Simulation summary

DFT (r2SCAN) run on orthorhombic Ag₂CuSn (Pmn2₁), -1.5% equibiaxial strain in (001), other strain components zero finished: near-Fermi-level density of states (DOS, window half-width ≈ 0.2 eV) = 0.251 states/eV per atom, energy relative to the unstrained structure = 5.631 meV/atom, average in-plane stress (tensile positive) = -3.619 GPa
PET-OMat-S (machine-learned potential) run on tetragonal AgSi₂ (I4/mcm) finished: E_form = 0.52 eV atom⁻¹
DFT (PBE) run on WSiC2 (Cm), -2.4% biaxial strain in the (001) plane finished: near-Fermi-level density of states (DOS, window half-width ≈ 0.4 eV) = 0.332 states/eV per atom
DFT (r2SCAN) run on monoclinic InGaBSb₃ (Cm) finished: near-Fermi-level density of states (DOS, window half-width ≈ 0.4 eV) = 0.086 states/eV per atom
PW91 run on SnCrTe₃, 2D form finished: largest local magnetic moment (spin contribution) = 3.470 Bohr magnetons
rigid-ion Morse (force field) run on MgZnO2 (P3m1), +1% biaxial strain in the (0001) plane (remark: without LO-TO splitting) finished: highest optical phonon frequency at Γ = 630 1/cm
DFT (r2SCAN) run on hexagonal CoCu (P6̄m2), (112̄0) biaxial strain, ε = -0.8% finished: near-Fermi-level density of states (DOS, window half-width ≈ 0.2 eV) = 0.589 states/eV per atom, Fermi velocity averaged over the Fermi surface = 4.883 10⁵ m/s, spin polarisation in the vicinity of the Fermi level = -54.10 %, largest local magnetic moment (spin contribution) = 1.927 Bohr magnetons
DFT (LDA) run on triclinic InGa₃AlN₅ (P1), P1-ordered, unlike-pair fraction 80% finished: conduction-band effective mass = 0.16 mₑ
PBE+U run on tetragonal Eu₅Ga₂B₈ (P4/mbm) finished: cell volume per atom = 17.1 Å³/atom
SevenNet-l3i5 (machine-learned potential) run on hexagonal GdAgPb (P6₃/mmc) finished: cell volume per atom = 25.7 Å³/atom
rVV10 run on trigonal TaSiCSn (P3m1) finished: near-Fermi-level density of states (DOS, window half-width ≈ 0.4 eV) = 0.657 states/eV per atom
DFT (PBE) run on orthorhombic Ge₂N₂O (Cmc2₁), (001) biaxial strain, ε = +1% finished: conduction-band effective mass = 0.31 mₑ
rev-vdW-DF2 run on rhombohedral PbSnSe₃ (R3m) finished: E_form = -0.37 eV atom⁻¹
PBE0@PBE run on ordered PbS₀.₅Se₀.₅, 2D form, isotropic in-plane strain of -0.75% finished: computed band gap = 2.26 eV
WC run on cubic perovskite SrNbO3 (Pm-3m), +1.2% biaxial strain in the (001) plane (remark: doubtful: it includes the strain energy of another functional's geometry) finished: energy relative to the unstrained structure = 11.65 meV/atom
PET-OMAD-S (machine-learned potential) run on TaNb5P6 (Imm2), +1.2% biaxial strain in the (010) plane finished: energy relative to the unstrained structure = 3.524 meV/atom, average in-plane stress (tensile positive) = 3.031 GPa
DFT (PBEsol) run on cubic Mn₃GaN (manganese gallium nitride) (Pm3̄m), ferromagnetic finished: lattice parameter a = 3.726 Å, density = 7.979 g/cm³, mean distance to the closest neighbouring atom = 2.017 Å [measured: Mn3GaN (cubic antiperovskite, Pm-3m): a = 3.922 Å (powder, 198 K, high-energy X-ray PDF refinement)]
DFT (PBEsol) run on trigonal Co₂Cu (P3̄m1), (0001) biaxial strain, ε = +3% finished: strain perpendicular to the (0001) plane = -1.734 %
SevenNet-0 (machine-learned potential) run on hexagonal Ba₂CuSe₃ (P6̄) finished: elastic constant C11 = 31.13 GPa, elastic constant C12 = 39.33 GPa, elastic constant C13 = 15.81 GPa, elastic constant C33 = 54.04 GPa, elastic constant C44 = 6.92 GPa
DFT (PBEsol) run on orthorhombic ordered MgSi₀.₂₅Ge₀.₇₅ (Amm2) (remark: doubtful: it includes the strain energy of another functional's geometry) finished: E_form = -0.02 eV atom⁻¹
DFT (PBEsol) run on trigonal ordered GaP₀.₅As₀.₅ (P3m1), (101̄0) biaxial strain, ε = -2% finished: cell volume per atom = 20.7 Å³/atom
WC run on cubic titanium carbide finished: cell volume per atom = 10.0 Å³/atom [measured: volume 10.13 Å³/atom (diffraction)]
revPBE run on orthorhombic InScAl₂Sb₄ (Pmm2) finished: directional harmonic mean hole mass ⟨1/mh*⟩⁻¹ = 0.327 mₑ
HSE06@PBE run on tetragonal HfWO₅ (I4mm) finished: computed direct band gap = 3.272 eV
SevenNet-0 (machine-learned potential) run on orthorhombic HfZrW₂Cr₂ (Imm2) (remark: without LO-TO splitting) finished: highest optical phonon frequency at Γ = 198 1/cm
DFT (PBE) run on tetragonal Fe₅B₂Si (I4/mcm), -0.75% [001] uniaxial strain finished: average Poisson strain = 0.222 %
PBE+D3(BJ) run on trigonal WSSe (P3̄m1) finished: elastic constant C33 = 51.41 GPa, elastic constant C44 = 11.09 GPa, Voigt-Reuss-Hill Poisson ratio ν_VRH = 0.251
DFT (PBEsol) run on cubic Cu₄NH (P4̄3m), +2.4% equibiaxial strain in (001), other strain components zero (remark: without LO-TO splitting) finished: highest optical phonon frequency at Γ = 1278 1/cm
DFT (PBEsol) run on tetragonal LaYAl₂O₆ (I4̄2m), (001) biaxial strain, ε = +2.4% (remark: doubtful) finished: directional harmonic mean hole mass ⟨1/mh*⟩⁻¹ = 2.165 mₑ
DFT (LDA) run on wurtzite aluminum antimonide finished: cell volume per atom = 28.4 Å³/atom [measured: AlSb (F-43m): volume 28.86 Å³/atom (diffraction)]
HSE06@PBE run on orthorhombic CdMg₃S₂Se₂ (Cmm2), (001) biaxial strain, ε = +0.75% finished: computed band gap = 3.14 eV
DFT (r2SCAN) run on cubic Pt₃Hg (Pm3̄m), (111) biaxial strain, ε = -0.8% finished: lattice parameter a = 4.034 Å, density = 19.88 g/cm³, mean distance to the closest neighbouring atom = 2.834 Å, min. Pt–1NN distance = 2.834 Å, distance from platinum to the furthest atom in its first coordination sphere = 2.872 Å, strain perpendicular to the (111) plane = 1.202 %